Calculations on MgZrZn [#129] with DFT-PBEsol yield a ρ(300 K) of 26.6 μΩ·cm.
With DFT-HSE06, we obtain for SrTiCl6 [#166] a calculated bandgap energy of 3.37 eV.
With DFT-HSE06, we obtain for LaRu2Si2B [P4/mmm] a calculated bandgap energy of 0.00 eV.
With DFT-PBEsol, we obtain for ordered Ga0.4Al0.6As0.6Sb0.4 [#44] (biaxially strained by +3% in the (001) plane, cell otherwise fixed) an E_strained − E_unstrained of 18.60 meV atom⁻¹ and a mean biaxial stress (tension positive) of 3.699 GPa.
With DFT-PBEsol, we obtain for ordered CsBa0.75Sr0.25As0.5Sb0.5 [#42] a heat of formation of -0.77 eV/atom.
With DFT-r2SCAN, we obtain for AgFeSe2 [#122] (in the unit cell of AgFeS2) (remark: without LO-TO splitting) a highest optical phonon frequency at Γ of 328 cm⁻¹.
Calculations on GaSc2Al3N6 [P3m1] with DFT (LDA) yield a heat of formation of -1.56 eV/atom.
Calculations on ZrVAg [#129] with DFT-r2SCAN yield a ρ(300 K) of 47.3 μΩ·cm.
When In0.5Al0.5N (alloy, wurtzite, P63mc) is measured, the optical gap is 2.56 eV (film, sputtered on sapphire, degenerate n-type 10^20-10^21 cm-3, Burstein-Moss shifted). Calculations on ordered In0.5Al0.5N [#160] (-1.5% biaxial strain parallel to (10-10)) with DFT-HSE06 yield a calculated minimum vertical band gap of 2.001 eV.
Calculations on ZnZrTa [Cmme] with DFT-PBEsol yield a volume of 17.7 Å³/atom.
In the lab, unstrained Zn2V2O7 (C2/m) shows a volume of 12.71 Å³/atom (diffraction). With r2SCAN+rVV10, we obtain for alpha-Zn2V2O7 (under uniaxial strain of -1.5% in the [001] direction) a volume of 12.8 Å³/atom.
Calculations on Nb3W3Mo3Mn2Fe [#44] with DFT-r2SCAN (remark: doubtful) yield a volume of 15.1 Å³/atom.